Calculated properties

BeAl2O4 (Pnma) by r²SCAN+rVV10 => energy of formation -3.3 eV per atom [expt.: formation enthalpy -2301 kJ/mol (298 K, Kubaschewski's thermochemical tables)]
antifluorite Li2O by r²SCAN+D4 => theoretical band gap 5.8 eV [expt.: band gap 8.0 eV (single crystal)]
tetragonal Fe2B by r²SCAN0 => volume 10 Å³ per atom [expt.: volume 9.24 Å³/atom (diffraction)]
Li2In2SiSe6 (Cc) by HSEsol => theoretical least direct gap 2.43 eV [expt.: band gap 2.54 eV (powder)]
α-quartz-type GaAsO4 (P3121) by HSE06 => isotropic shear modulus 24.2 GPa, isotropic Young's modulus 58.8 GPa, isotropic Poisson's ratio 0.217, elastic constant C11 54.7 GPa, elastic constant C12 18.3 GPa, elastic constant C13 21.7 GPa [expt.: C11 59.32 GPa (single crystal, Brillouin spectroscopy), C12 21.1 GPa (single crystal, Brillouin spectroscopy)]
fluorite-type HgF2 by SCAN => lattice constant a 5.537 Å [expt.: a = 5.55 Å (fluorite type (C1))]
spinel-type K2Hg(CN)4 by vdW-DF2 => theoretical band gap 5.6 eV
Na3WO4Cl (P4/nmm) by PBE => energy of formation -2.1 eV per atom
XA-type Fe2CoSi by BLYP => net moment 1.2 μB per atom [expt.: saturation moment per atom 1.3 μB (polycrystal, 1.8 K, SQUID magnetometry)]
D03 Fe3Ga by optB88-vdW => bulk modulus 176 GPa
RbAuCl4 (C2/c) by B3LYP => volume 34 Å³ per atom [expt.: volume 29.33 Å³/atom (diffraction)]
Gd(NO3)(OH)2 (P21) by LDA (remark: in its own antiferromagnetic order) => net moment 0.0 μB per atom
CaZnOS (P63mc) by HSE06 => theoretical least direct gap 3.97 eV [expt.: band gap 4.27 eV (powder, diffuse reflectance)]
L12 ThRh3 by AM05 => volume 17 Å³ per atom [expt.: volume 17.82 Å³/atom (diffraction)]
Al by BLYP => bulk modulus 55 GPa [expt.: bulk modulus 76 GPa (polycrystal, average value)]
rhombohedral B4C by HSEsol => theoretical least direct gap 2.50 eV [expt.: band gap 2.1 eV (rhombohedral, 298 K, listed as direct)]
Be4Si2O7(OH)2 (Cmc21) by SCAN => isotropic shear modulus 80.8 GPa, isotropic Young's modulus 172 GPa, isotropic Poisson's ratio 0.0663, elastic constant C11 219 GPa, elastic constant C12 3.1 GPa, elastic constant C13 11.1 GPa
monoclinic B2S3 by HSE06 => theoretical least direct gap 3.50 eV
K3SmGa3B12S12I (P6322) by BEEF-vdW => volume 22 Å³ per atom [expt.: volume 21.05 Å³/atom (293 K, diffraction)]
defect chalcopyrite HgGa2Se4 by LAK => theoretical band gap 1.5 eV [expt.: band gap 1.95 eV]
Pt2Al3 (P-3m1) by BLYP => lattice constant a 4.277 Å, lattice constant c 5.337 Å [expt.: a = 4.209 Å (hexagonal)]
full-Heusler Ru2TiSn by B3LYP => volume 16 Å³ per atom
barringerite (Fe2P) by PBE+D3 => bulk modulus 223 GPa [expt.: bulk modulus 165 GPa (powder)]
L12 TaRh3 (Pm-3m) by PBE => energy of formation -0.6 eV per atom